First-principles data

SnNi2Li [#225] by PBE → volume 13.6 Å3/atom; vs lab value: volume 13.25 Å³/atom (diffraction)